First-principles data

SnGe2SSe2 (P3m1), (11-20) surface, 4.0 Å film
functional: GGA-PBEsol
EA: 3.81 eV

beta-lithium antimonide, (1 1 0) surface, 13.9 Å film
functional: GGA-PBEsol
EA: 2.88 eV
expt.: Li3Sb (hexagonal, P63/mmc): electron affinity = 2.9 eV (n-type)

ordered Rb0.5Na0.5F (P4/mmm), (1 1 0) surface, 5.3 Å film
functional: GGA-PBEsol
EA: 1.02 eV

orthorhombic germanium selenide, freestanding sheet, 3 layers
functional: LDA
EA: 3.93 eV
expt.: GeSe (Pnma): electron affinity = 4.27 eV (ionisation energy less the band gap)

ordered Ga0.2Al0.8Sb (R3m), (11-20) surface, 6.5 Å film
functional: PBE+D3(BJ)
EA: 4.77 eV

bulk Janus 3R-MoSSe, freestanding sheet, 1 layer
functional: PBE+D3(BJ)
remark: doubtful
EA: 4.30 eV

SnHfO3 (R-3), sheet, 2 layers
functional: LDA
EA: 2.62 eV

α′-gallium(III) sulfide (Cc), (0 1 0) surface, 12.8 Å film
functional: HSE06@PBE
EA: 3.84 eV

ordered GaTe0.75S0.25, freestanding sheet
functional: r²SCAN
remark: doubtful
EA: 4.19 eV

BiNbC2 (R3m), freestanding sheet, 1 layer
functional: r2SCAN+rVV10
remark: doubtful
EA: 5.02 eV

GaTe (gallium telluride), neutral vacancy on the Te sublattice in a sheet, 36-atom cell
functional: GGA-PBE
remark: doubtful
EA: 4.50 eV

ordered AlTe0.5Se0.5 (R3m), freestanding sheet, 1 layer
functional: LDA
remark: doubtful
EA: 3.90 eV

anti-CdCl2-type cesium oxide, (11-20) surface, 10.3 Å film
functional: TPSS
EA: 1.11 eV
expt.: Cs2O (R-3m): electron affinity = 0.6 eV

InN (F-43m), (110) surface, 3.5 Å film
functional: GGA-PBEsol
EA: 4.34 eV
expt.: InN (P63mc): electron affinity = 5.8 eV (approximate)

Tl2TiF6 (P-3m1), (11-20) surface, 11.8 Å film
functional: HSE03
EA: 3.59 eV

Ta2O5 (tantalum pentoxide) (Cmmm), (0 1 0) surface, 6.6 Å film
functional: r²SCAN
EA: 3.59 eV
expt.: Ta2O5 (phase not stated): electron affinity = 3.3 eV

ordered Si0.5Ge0.5 (Pmma), (1 0 0) surface, 9.9 Å film, hydrogen-capped
functional: r²SCAN
EA: 3.37 eV

BaNCSCl (P2_1/m), (0 1 0) surface, 9.2 Å film
functional: GGA-PBE
EA: 1.54 eV

FeAlF5 (Immm), (100) surface, 5.4 Å film
functional: GGA-PBE
EA: 4.57 eV

NaSnP (P6_3mc), (11-20) surface, 5.9 Å film
functional: PBE0@PBE
EA: 2.71 eV

InTe (P-6m2), sheet, 2 layers
functional: GGA-PBEsol
EA: 4.15 eV

β-gallium oxide, (1 0 0) surface, 12.1 Å film
functional: revPBE+D3(BJ)
EA: 4.96 eV
expt.: electron affinity = 4 eV (single crystal, (100) face, photoemission spectroscopy)

vacancy-ordered double perovskite rubidium hexachloropalladate, (1 1 1) surface, 11.4 Å film
functional: GGA-PBEsol
EA: 5.32 eV

WSSe, neutral vacancy on the S sublattice in a sheet, 36-atom cell
functional: GGA-PBEsol
remark: doubtful
EA: 4.47 eV